DFT results

(111) BiTlTi6 surface (space group Pm-3) by r2SCAN meta-GGA → work function 3.70 eV
GaTa (space group P4/mmm) by r2SCAN meta-GGA → √⟨v_F²⟩ 8.07 10⁵ m/s, unscreened plasma frequency along a 6.23 eV, b-axis plasma frequency 6.23 eV, plasma frequency ωp along c 6.75 eV
InScO3 (space group R-3) by PBEsol, with HSE06's band energies → n-type weighted mobility μn(md*/m0)^(3/2) 49 cm2/V·s, weighted hole mobility μ(m*_DOS/me)^(3/2) 160 cm2/V·s, μp in the basal plane of a uniaxial (tetragonal, trigonal or hexagonal) crystal 7 cm2/V·s, electron mobility along [001] (tetragonal) or [0001] (trigonal or hexagonal) 170 cm2/V·s, ambipolar mobility 12.7 cm2/V·s
Sr2TeBr2 (space group P-3m1), temperature: 300 by HSE06 hybrid DFT → lattice thermal conductivity (LTC) along the highest-LTC direction, HSE06-BTE, 300 K 3.09 W/mK, directionally averaged lattice thermal conductivity κL of the isotopically pure crystal at 300 K from the HSE06 phonon BTE 2.20 W/mK, τ_4ph⁻¹/τ_tot⁻¹ for heat-carrying phonons at T = 300 K (HSE06, Boltzmann equation) 13.0 %, HSE06 BTE mean free path Λ50 at 50% thermal conductivity accumulation at 300 K 25.4 nm, κL along a at 300 K (HSE06, BTE) 3.09 W/mK, lattice thermal conductivity κb at 300 K from HSE06 BTE calculations 3.09 W/mK
chalcopyrite ZnSiAs2 (space group I-42d) by AMSET without the carriers' screening of phonons (r2SCAN's bands fitted to HSE06's, with spin-orbit coupling) → electron mobility at 600 K (AMSET) 205 cm2/V·s, AMSET power factor at 600 K and optimal electron doping 67.4 μW/(cm K²), AMSET thermopower at n = 10¹⁹ cm⁻³ and T = 600 K -386 μV K⁻¹, ZT at optimal n-type doping (T = 600 K, assumed κL) 1.70, electron drift mobility along the second-best axis at T = 600 K from AMSET 210 cm2/V·s, polar optical phonon scattering rate of electrons in the pure crystal at 600 K 21.7 per ps
Cu3PSe4 (space group I-42m) by HSE06 hybrid DFT → theoretical electronic band gap 0.96 eV [measured: Cu3PSe4 (Pmn21): band gap 1.35 eV (optical band gap)]
Ti4Li2O9 (space group P-3c1) by DD-r2SCANH → theoretical electronic band gap 5.10 eV
CuKS (space group Pnma) by HSE06 hybrid DFT → net spin moment 0.00 μB per atom